Calculated properties

With PET-OMAD-S (machine-learned potential), we obtain for L12 Pt3Zn (Pm-3m) a polycrystalline shear modulus in the Voigt-Reuss-Hill approximation of 69.76 GPa, a Young's modulus (Voigt–Reuss–Hill average) of 188.8 GPa, a highest zone-center phonon frequency of the computed cell of 216.0 cm-1, a polycrystalline Poisson's ratio ν (Hill average) of 0.353, a speed of sound (longitudinal, polycrystalline) of 4.062 km s⁻¹ and a transverse acoustic velocity vT in polycrystalline form of 1.937 km s⁻¹.
With MACE-MPA-0 (machine-learned potential), we obtain for Ru₂GeHf (P4/mmm, tetragonal) a polycrystalline shear modulus in the Voigt-Reuss-Hill approximation of 98.20 GPa, a Young's modulus (Voigt–Reuss–Hill average) of 256.8 GPa, a C11 of 340.4 GPa, a C12 of 149.1 GPa, a C13 of 149.5 GPa and a C33 of 438.6 GPa.
With PET-OMAD-S (machine-learned potential), we obtain for Zr₃InN₄ (Pm3̄m, cubic) a polycrystalline shear modulus in the Voigt-Reuss-Hill approximation of 115.5 GPa, a Young's modulus (Voigt–Reuss–Hill average) of 295.0 GPa, a highest zone-center phonon frequency of the computed cell of 481.8 cm-1, an E_mix (ref. ZrN and InN, both Fm3̄m) of 123.0 meV per atom, a polycrystalline Poisson's ratio ν (Hill average) of 0.277 and a speed of sound (longitudinal, polycrystalline) of 6.998 km s⁻¹.
Calculations on ordered HgSe₀.₅Te₀.₅ (R3m, rhombohedral) with PET-OMAD-S (machine-learned potential) yield a polycrystalline shear modulus in the Voigt-Reuss-Hill approximation of 12.30 GPa, a Young's modulus (Voigt–Reuss–Hill average) of 33.79 GPa, a C11 of 65.81 GPa, a C12 of 35.04 GPa, a C13 of 30.99 GPa and a C33 of 73.75 GPa.
Calculations on ZrIn₃N₄ (Pm3̄m, cubic) with PET-OMAD-S (machine-learned potential) yield a polycrystalline shear modulus in the Voigt-Reuss-Hill approximation of 91.41 GPa, a Young's modulus (Voigt–Reuss–Hill average) of 233.3 GPa, a highest zone-center phonon frequency of the computed cell of 465.4 cm-1, an E_mix (ref. ZrN and InN, both Fm3̄m) of 114.7 meV per atom, a polycrystalline Poisson's ratio ν (Hill average) of 0.276 and a speed of sound (longitudinal, polycrystalline) of 6.040 km s⁻¹.
As measured, KCl (Fm-3m) has a shear modulus of 9.3 GPa, a Young's modulus of 24 GPa (298 K, forged single crystal), a C11 of 40.8 GPa (295 K), a C12 of 6.9 GPa (sylvite, single crystal, 298 K) and a C44 of 6.28 GPa (single crystal). Calculations on sylvite (KCl) with PBE yield a polycrystalline shear modulus in the Voigt-Reuss-Hill approximation of 9.31 GPa, a Young's modulus (Voigt–Reuss–Hill average) of 23.42 GPa, a C11 of 36.13 GPa, a C12 of 6.11 GPa and a C44 of 6.69 GPa.
As measured, CdS (P63mc) has a shear modulus of 15 GPa, a Young's modulus of 45 GPa and a Poisson's ratio of 0.364 (isotropic average of measured elastic constants). Calculations on zincblende CdS with PBEsol yield a polycrystalline shear modulus in the Voigt-Reuss-Hill approximation of 17.33 GPa, a Young's modulus (Voigt–Reuss–Hill average) of 47.56 GPa, a C11 of 74.44 GPa, a C12 of 55.64 GPa, a C44 of 26.09 GPa and a polycrystalline Poisson's ratio ν (Hill average) of 0.372.
Experimentally, unstrained MgO (Fm-3m) has a shear modulus of 130.8 GPa and a Young's modulus of 303.4 GPa (ceramic). Experimentally, unstrained MgO (cubic, Fm-3m) has a Poisson's ratio of 0.18. Calculations on MgO (Fm-3m) (+3.38% shear strain between [001] and [110]) with PBEsol yield a polycrystalline shear modulus in the Voigt-Reuss-Hill approximation of 124.6 GPa, a Young's modulus (Voigt–Reuss–Hill average) of 295.8 GPa, an energy difference ΔE with respect to the unstrained lattice of 4.810 meV per atom, a tangential stress of 4.874 GPa and a polycrystalline Poisson's ratio ν (Hill average) of 0.187.